First-principles data

With r²SCAN+rVV10, we obtain for In5Sb4Bi (space group Cm) (remark: doubtful: it includes the strain energy of another functional's geometry) a heat of formation of -0.16 eV/atom. Calculations on SnSi$_{6}$C$_{7}$ (space group I$\bar{4}$m2, tetragonal) with PET-OMat-S (machine-learned potential) yield a heat of formation of -0.06 eV/atom. With BLYP, we obtain for tetragonal perovskite lead(II) titanate a total energy with respect to the R3m structure of -35.62 meV/atom. With DFT (PBEsol), we obtain for Nb$_{3}$Mo$_{3}$PtAl (space group Pmm2, orthorhombic) a mean density of states in a window of roughly ±0.2 eV centred on E$_{F}$ of 1.143 states/eV per atom. With SevenNet-l3i5 (machine-learned potential), we obtain for BiSbTe$_{3}$ (space group Cc, monoclinic) a bulk elastic modulus of 16 GPa. Calculations on KBe$_{2}$BO$_{3}$F$_{2}$ (space group R32, rhombohedral) (at 10 GPa) with DFT (r2SCAN) (remark: doubtful) yield a m$_{e}$* of 0.58 mₑ. With PBE+D3(BJ), we obtain for SnReSSe3 (space group P3m1) (-1% biaxial strain in the (0001) plane) an a-axis length of 3.479 Å, a unit cell dimension c of 12.25 Å, a theoretical density of 7.423 g/cc, an average nearest-neighbor distance ⟨d$_{NN}$⟩ of 2.587 Å, a shortest center-to-vertex distance in the S coordination polyhedron of 2.427 Å and a longest S bond length in the first coordination shell of 2.427 Å. With GFN1-xTB (tight binding), we obtain for W5S6Se4 (space group Cm) (-2.4% biaxial strain in the (001) plane) a mean atomic volume of 17.0 A^3/atom. Calculations on InAl$_{2}$As$_{2}$Sb (space group Imm2, orthorhombic) with DFT (PBEsol) (remark: without LO-TO splitting) yield an ω$_{max}$(Γ) of 343 cm-1. With PET-OMAD-S (machine-learned potential), we obtain for Heusler YAu$_{2}$In (remark: without LO-TO splitting) an ω$_{max}$(Γ) of 152 cm-1. Calculations on HfZn (space group Pm-3m) with DFT (PBEsol) yield a mean atomic volume of 17.3 A^3/atom. Calculations on MgSe (magnesium selenide) (space group P6$_{3}$mc, hexagonal) (+3.6% shear strain between [11-20] and [1-100]) with DFT (LDA) yield a hole effective mass (harmonic mean over directions) of 0.702 mₑ. Calculations on C1 K1 P1 Ti2 (space group P4mm) (-1.5% biaxial strain in the (110) plane) with DFT (PBEsol) yield an a-axis length of 4.011 Å, a unit cell dimension c of 6.513 Å, a theoretical density of 2.819 g/cc, an average nearest-neighbor distance ⟨d$_{NN}$⟩ of 2.293 Å, a shortest center-to-vertex distance in the C coordination polyhedron of 2.072 Å and a longest C bond length in the first coordination shell of 2.072 Å. Calculations on 3R-MoSe2 (space group R3m) (+1% biaxial strain in the (0001) plane) with PBE+D3(BJ) yield a theoretical bandgap of 0.71 eV. In the lab, MoSe2 (R3m) shows an optical gap of 1.54 eV (nanostructure, 1 layer, photoluminescence). With DFT (PBEsol), we obtain for a sheet of WSSe an average in-plane Young's modulus of the sheet of 137.0 N/m. Calculations on trigonal elemental selenium (space group P3$_{2}$21, trigonal) (+2% biaxial strain in the (0001) plane, other dimensions held) with PBE+D3(BJ) yield a total energy per atom referenced to zero strain of 2.235 meV/atom and an average in-plane stress (tensile positive) of 0.763 GPa. With DFT (PBE), we obtain for CdMnSe$_{2}$ (space group R$\bar{3}$m, rhombohedral) (-1.5% uniaxial strain along [0001]) an a-axis length of 3.960 Å, a unit cell dimension c of 19.18 Å, a theoretical density of 6.220 g/cc, an average nearest-neighbor distance ⟨d$_{NN}$⟩ of 2.757 Å, a shortest center-to-vertex distance in the Se coordination polyhedron of 2.723 Å and a longest Se bond length in the first coordination shell of 2.860 Å. Calculations on In$_{2}$GaAlP$_{4}$ (space group P$\bar{4}$m2, tetragonal) (+1% biaxial strain in the (001) plane, other dimensions held) with GFN1-xTB (tight binding) yield a total energy per atom referenced to zero strain of 2.300 meV/atom and an average in-plane stress (tensile positive) of 1.508 GPa. Calculations on TaTiIr$_{2}$ (space group P4/mmm, tetragonal) with DFT (PBE) (remark: doubtful: it includes the strain energy of another functional's geometry) yield a heat of formation of -0.72 eV/atom. Calculations on Ba$_{2}$TiPbO$_{6}$ (space group Amm2, orthorhombic) with SevenNet-l3i5 (machine-learned potential) yield a mean atomic volume of 15.3 A^3/atom. Calculations on a 2D slab of InI (indium monoiodide) with DFT (r2SCAN) yield a hole effective mass (harmonic mean over directions) of 0.253 mₑ. Calculations on SnFeGe (space group Ima2, orthorhombic) (spins alternating (001) planes) with DFT (LDA) yield a mean density of states in a window of roughly ±0.4 eV centred on E$_{F}$ of 0.413 states/eV per atom, a highest spin magnetic moment among all atomic sites of 1.737 μ_B and an E − E$_{FM}$ (reference started ferromagnetic) of -46.09 meV per Fe atom. With DFT (PBE), we obtain for HfMoO$_{5}$ (space group Pmn2$_{1}$, orthorhombic) a heat of formation of -2.54 eV/atom. With DFT (LDA), we obtain for YCo$_{4}$B (space group P6/mmm, hexagonal) (remark: doubtful: it includes the strain energy of another functional's geometry) a heat of formation of -0.36 eV/atom.